Simulation summary

According to vdW-DF3-opt1, Au₇Cu (Fm3̄m, #225) has a calculated energy gap of 0.00 eV. At the r²SCAN level, La4Ti3O12 (R-3) (+2.25% biaxial strain in the (0001) plane) shows a lattice parameter along the a axis of 5.687 Å, a lattice constant c of 25.78 Å, a ρ_calc of 6.148 g/cc, a mean distance to the closest neighbouring atom of 2.037 Å, a min. La–1NN distance of 2.451 Å and a first-shell La bond distance (max.) of 2.816 Å. In the lab, unstrained La4Ti3O12 (12R, R-3) shows a = 5.551, c = 26.178 Å. According to GGA-PBEsol, W2Mo2Si7Ge (I4mm) has a ΔHf of -0.47 eV per atom. According to GGA-PBEsol, BaZn (Pm3̄m, #221) has a room-temperature resistivity of 23.5 uOhm cm. At the r2SCAN+D3(BJ) level, MgCdZn₃Se₅ (R3m, #160) shows a ΔHf of -0.92 eV per atom. According to r²SCAN, wurtzite CdS (P63mc) (-0.5% uniaxial strain along [1-100]) has a minimum optical phonon frequency ω_min at the Γ point (imaginary modes negative) of 41.61 cm^-1, a lattice thermal conductivity at 300 K, averaged over x, y and z of 14.20 W/(m·K), an in-plane (⊥ c) lattice thermal conductivity at 300 K of 13.99 W/(m·K), a lattice thermal conductivity in the c direction at 300 K of 14.63 W/(m·K) and a mean phonon thermal conductivity κph at 300 K, excluding phonon-isotope scattering of 14.95 W/(m·K). Measurements on unstrained CdS (P63mc) find a thermal conductivity of 20 W/(m K) (283 K, handbook value) and a thermal conductivity of 20 W/(m K) (along c, 300 K). Measurements on unstrained CdS (greenockite, P63mc) find a thermal conductivity of 14 W/(m K) (in the basal plane). At the GGA-PBEsol level, Al₆NP₅ (Pmm2, #25) shows a ΔHf of -0.61 eV per atom. According to r²SCAN, Al₃B₂P₄Sb (R3m, #160) (on the lattice of Al3B2As4Sb) has a mean distance to the closest neighbouring atom of 2.246 Å and an avg. 1NN shell distance (P site) of 2.297 Å. According to AM05, LaAgAl6 (P4/mmm) (on the lattice of SrAgAl6) has a calculated energy gap of 0.00 eV. According to AM05, Zn5S4Te (I-4) has a conduction-band effective mass of 0.15 m₀. At the LDA level, In3BP3Sb (P3m1) (on the lattice of Ga3BP3Sb) shows a density of states within about 0.2 eV of the Fermi energy of 0.213 states/eV per atom. At the r²SCAN level, NaLiCo₂O₄ (R3̄m, #166) (2 + 2 superlattice) shows a lattice thermal conductivity at 300 K, averaged over x, y and z of 26.82 W/(m·K), an in-plane (⊥ c) lattice thermal conductivity at 300 K of 36.99 W/(m·K), a lattice thermal conductivity in the c direction at 300 K of 6.488 W/(m·K) and a mean phonon thermal conductivity κph at 300 K, excluding phonon-isotope scattering of 27.14 W/(m·K). According to optPBE-vdW, KPS (P2₁/m, #11) has a ΔHf of -0.77 eV per atom. At the MACE-MPA-0 (machine-learned potential) level, ZrNbMoRu (F4̄3m, #216) shows a minimum optical phonon frequency ω_min at the Γ point (imaginary modes negative) of 163.0 cm^-1. According to r²SCAN, BaPtInSn₂ (Imm2, #44) (-0.8% biaxial strain in the (001) plane) has a lattice parameter along the a axis of 4.771 Å, a b-axis lattice constant of 4.915 Å, a lattice constant c of 11.46 Å, a ρ_calc of 8.461 g/cc, a mean distance to the closest neighbouring atom of 2.844 Å and a min. In–1NN distance of 2.715 Å. At the HSE level, K2AuBr4 (P4/mmm) shows a volume of 35.5 Å³/atom.